Calculated properties

Formula	Space group	System	Method	Remark	Result	expt.
Cl<sub>6</sub>Li<sub>2</sub>Pb	C2, no. 5	-	r2SCAN+rVV10	-	volume 23.4 Å³/atom	-
Zr2Os3Ir	P63/mmc	-	r²SCAN	-	magnetic moment 0.00 μB/atom	-
−2%-strained heterostructure on GaN with a 7 ML AlN layer, a 3 ML GaN layer, Zr on top and In incorporated in channel monolayer 2	-	-	our DFT code (PBE)	planes in order from the GaN	sheet density 13.3 10¹²/cm²; least buckling of a nitride plane 0.61 Å; depth of the electron gas 3.84 Å; subband splitting 0.990 eV	-
CdTe grown at 420 °C with anion share 0.2, incorporating 25% ZnTe and 10^17.4 arsenic atoms per cm³	-	-	VASP (PBEsol)	in holes, at the solubility limit	log10 of the doping limit per cm³ 18.86	-
H<sub>2</sub>N-Si-Si(O)-OH dimer configuration at ε = −0.5%	-	-	PBE	-	strain and crowding energy 0.82 eV per dimer; ionisation energy 4.30 eV	-
Ba<sub>2</sub>InPd<sub>2</sub>(110) surface	C2/c, no. 15	-	r²SCAN	-	surface energy 0.57 J/m2	-
GeNi<sub>2</sub>Te	P3m1, no. 156	-	r²SCAN	-	formation energy 0.00 eV/atom	-
cubic Cl<sub>3</sub>CsHg	Pm-3m, no. 221	-	HSE06+D3	-	volume 29.3 Å³/atom	volume 32.20 Å³/atom (diffraction)
four-coordinate O with Nb and Si neighbors in HfO<sub>2</sub> (Δμ(O) = −3 eV)	-	-	HSE06	Fermi level 2 eV below the conduction edge	formation energy 2.64 eV	-
AlGaSe<sub>4</sub>Zn(100) surface	I-4, no. 82	-	r2SCAN+rVV10	-	semilocal electron affinity 4.61 eV; semilocal ionisation energy 6.89 eV	-
PbPdTi	F-43m, no. 216	-	HSE06	-	theoretical least direct gap 1.52 eV	-
HS<sub>2</sub>Y	P2<sub>1</sub>/m, no. 11	-	r²SCAN	-	volume 19.2 Å³/atom	-
Li2HfF6	P-31m	element: F, temperature: 800, vacancies: 0	PET-MAD, by classical dynamics	an upper limit	log10 of F's tracer diffusion coefficient (or its upper limit) at 800 K in the perfect crystal, in dynamics under a universal potential -8.28 cm²/s; log10 of F's ionic conductivity (or its upper limit) at 800 K in the perfect crystal, in dynamics under a universal potential -3.16 S/cm	-
zinc-doped GaAs with a dopant concentration of 10^19.5 cm⁻³, annealed at 400 °C after growth at 750 °C, an anion share of 0.6 and a hydrogen partial pressure of 10^−1 bar	-	-	HSE (33% exact exchange) defect and phase energies with PBEsol corrections in mass action	-	supersaturation -0.178 eV	-
HgNa<sub>2</sub>S<sub>2</sub>	Ibam, no. 72	-	r²SCAN	-	formation energy -0.84 eV/atom	-
Br<sub>3</sub>CuPb	Cmcm, no. 63	-	r2SCAN+rVV10	-	density 6.27 g/cm³; energy above competing phases 46 meV/atom; cohesive energy 3.06 eV/atom	-
strontiofluorite (strontium difluoride)	-	-	r²SCAN	-	magnetic moment 0.00 μB/atom	-
InLuNi	P-62m, no. 189	-	r²SCAN	-	density 10.16 g/cm³; energy above competing phases 6 meV/atom; cohesive energy 4.32 eV/atom; states at Fermi level 0.74 per eV per atom	-
TlThSbO6	P312	-	r2SCAN+rVV10	-	density 8.43 g/cm³; energy above competing phases 87 meV/atom; cohesive energy 5.39 eV/atom	-
ScNi5	P6/mmm	interstitial H	r²SCAN	-	binding energy of one added H atom -0.11 eV; volume that one added H atom takes up 2.8 Å³; change of the cell's net moment with one H atom added -0.43 μB	-
Nd2CuAgPb2	P3m1	(10-12) surface	r²SCAN	-	adsorption energy of whole CH4 in r2SCAN -0.26 eV	-
SnS	P213	-	r²SCAN	-	formation energy -0.45 eV/atom	SnS (herzenbergite, Pnma): formation enthalpy -24 kcal/mol
LiBiCr2O8	R3	-	HSE06	-	theoretical least direct gap 3.53 eV	-
GaN with the Ba–S pair defect	-	-	VASP (PBE+U)	-	level above the valence edge 1.101 eV; luminescence energy 1.69 eV; radiative electron capture coefficient 0.389 10⁻¹³ cm³/s	-
SrCaNi4	R-3m	-	r²SCAN	-	formation energy -0.01 eV/atom	-
potassium magnesium trichloride	Pnma, no. 62	-	r2SCAN+rVV10	-	theoretical least direct gap 5.68 eV	-
BiO<sub>5</sub>Th<sub>3</sub>	P4/nmm, no. 129	-	r2SCAN+rVV10	-	formation energy -3.60 eV/atom	-
GaSiZr	Cmcm, no. 63	no spin	r²SCAN	-	density 6.00 g/cm³; cohesive energy 5.02 eV/atom; states at Fermi level 0.405 per eV per atom	-
La<sub>3</sub>Si	I4/mmm, no. 139	-	PBE	-	magnetic moment 0.00 μB/atom	-
MgZn3Se4 on Ga2In2PAs3 at +0% strain, cation first	-	-	PBEsol	-	size of the barrier's strain 1.94 %	-
pyrite-type copper disulphide(201) surface	-	-	r²SCAN	-	surface energy 0.43 J/m2	-
cadmium dichloride	P4<sub>2</sub>/nmc, no. 137	-	r2SCAN+D4	-	density 4.09 g/cm³	CdCl2 (hexagonal, R-3m): density 4.05 g/cm³